DFT results

compound & space group & theory & average volume per atom [Å³/atom] & experiment \\
\hline
tetragonal SrThP2S8 & No. 135 & r²SCAN+rVV10 & 25 & - \\
tetragonal SrScPd2 & No. 123 & r2SCAN & 21 & - \\
monoclinic Li4Mn3Fe3Te2O16 & No. 8 & r²SCAN+U & 11 & - \\
orthorhombic Nb3GaN & No. 63 & r2SCAN & 15 & - \\
orthorhombic Ta4NbW3 & No. 47 & r2SCAN & 17 & - \\
Mg2Ag3Ga & Cmmm & r2SCAN & 17 & - \\
BiCuS2 & R-3m & r²SCAN+rVV10 & 27 & BiCuS2 (Pnma): volume 21.81 Å³/atom (diffraction) \\
monoclinic Ac2MgMnS6 & No. 14 & r2SCAN & 22 & - \\
Rb2EuCuCl6 & I4/mmm & r²SCAN+rVV10 & 28 & - \\
CaZnPb & P63mc & r2SCAN & 25 & - \\
Ca3Hf2TiAs6 & C2/m & r2SCAN & 22 & - \\
orthorhombic Tm3SbO7 & No. 63 & r2SCAN & 13 & - \\